formula	space group	case	method	remark	highest Γ-point phonon frequency [cm-1]	experimental value
WPt2Ni	I4/mmm	fixed WRu2Ni cell	HSE	without LO-TO splitting	260	-
delafossite copper aluminum oxide	R-3m	-	rigid-ion Morse (force field)	without LO-TO splitting	944	highest zone-centre phonon 767.2 cm⁻¹ (rhombohedral delafossite, Raman spectroscopy)
Pt4AgTiCu4	Pmmm	-4.5% (100) biaxial strain, out-of-plane dimension fixed	GGA-PBEsol	without LO-TO splitting	312	-
ScPdGa5	P4/mmm	-	GGA-PBEsol	without LO-TO splitting	247	-
SnGeSi4	Imm2	-	PET-OMat-S (machine-learned potential)	without LO-TO splitting	451	-
LuMo5	P4/mmm	fixed LaMo5 cell	r²SCAN	without LO-TO splitting	233	-
B5NAs4	Imm2	-	r²SCAN	without LO-TO splitting	908	-
Mg2Zn5STe6	R3m	-	PET-OMat-S (machine-learned potential)	without LO-TO splitting	293	-
ZrPtZn	Cmcm	-	HSE03	without LO-TO splitting	217	-
InGaB2Sb4	Amm2	-	HISS	without LO-TO splitting	554	-
Sr3Hf2PbO9	P-3m1	-	GGA-PBEsol	without LO-TO splitting	835	-
RbLaS2	R-3m	-	DFT-LDA	without LO-TO splitting	246	-